rVV10 gives SeTe2 (#1) (+1% (001) biaxial strain) a lowest zone-centre optic mode frequency (negative when imaginary) of 45.71 cm^-1.
r2SCAN meta-GGA predicts that Ca2InGaN2 (#99) (under an applied pressure of 3 GPa) has a volume per atom of 16.5 A^3/atom.
r2SCAN meta-GGA gives LaRhIn2 (Cmcm) (remark: without LO-TO splitting) a highest Γ-point phonon frequency of 156 cm^-1.
r2SCAN meta-GGA gives epsilon-tantalum nitride (#189) (+1.6% biaxial strain parallel to (0001), zero out-of-plane strain) a mean NN distance of 2.104 angstrom, a shortest center-to-vertex distance in the Ta coordination polyhedron of 2.063 angstrom and a longest Ta bond length in the first coordination shell of 2.186 angstrom.
Experiment gives ZrNCl (R-3m) a volume of 17.29 Å³/atom (diffraction). vdW-DF3-opt1 gives α-zirconium nitride chloride a volume per atom of 19.5 A^3/atom.
r2SCAN meta-GGA predicts that Li2BaSnTe2Se2 (#42) has a transverse sound velocity v_t of the polycrystalline aggregate of 1.757 km/s and a Debye temperature (elastic) of 186.5 K.
r²SCAN+SOC predicts that LaMn2Sb2 (#164) has a calculated band gap of 0.00 eV.
r2SCAN meta-GGA gives marcasite iron disulfide (-0.75% (001) biaxial strain) a ΔE vs. the undeformed cell of 1.912 meV per atom and a mean in-plane stress σ_∥ (positive = tensile) of -2.886 GPa.